Calculated properties

compound & symmetry & case & functional & remark & cell volume per atom [Å³/atom] & experiment \\
\hline
WMg6 & Fm-3m & - & HSE & - & 21.7 & - \\
chalcopyrite CdSnAs2 & I-42d, #122 & +3% biaxial strain parallel to (001) & GGA-PBEsol & - & 28.6 & - \\
PbCd2S3 & P3m1, #156 & - & r²SCAN & - & 28.4 & - \\
NpSe & Fm-3m & - & r²SCAN & - & 25.1 & - \\
C6Cl4S6Ru2 & C2/m, #12 & P = 2 GPa & rVV10 & - & 23.1 & - \\
MnPt4CoNi3 & Imm2, #44 & +2% biaxial strain parallel to (001) & r²SCAN & - & 13.6 & - \\
Mg3MnO4 & Pmmm, #47 & +1.6% biaxial strain parallel to (010) & GGA-PBEsol & - & 9.9 & - \\
Zr2MnCu & Immm, #71 & +3% biaxial strain parallel to (001) & MACE-MPA-0 (machine-learned potential) & - & 17.7 & - \\
Mn2FeAl2B2 & Cmmm & - & SevenNet-0 (machine-learned potential) & doubtful: it relaxed to a cell whose proportions differ from the given one's by over 8% & 9.8 & - \\
MoPtAl & Cmmm, #65 & - & SevenNet-l3i5 (machine-learned potential) & doubtful: it relaxed to a cell whose proportions differ from the given one's by over 8% & 15.2 & - \\
MgAgCd2Te4 & Ama2, #40 & - & SOGGA & - & 32.5 & - \\
CoNi3GeSi3 & Pm & - & r²SCAN & - & 12.1 & - \\
Y2C electride & R-3m & - & GGA-PBEsol & - & 22.2 & volume 22.71 Å³/atom (diffraction) \\
NbPd2 & Immm, #71 & P = 9 GPa & SevenNet-l3i5 (machine-learned potential) & - & 15.4 & - \\
Sn3GeSe4 & R3m, #160 & uniaxially strained by +0.5% along [0001] & GGA-PBEsol & - & 25.9 & - \\
Cu3ZnTe4 & P-43m, #215 & - & GGA-PBEsol & - & 22.6 & - \\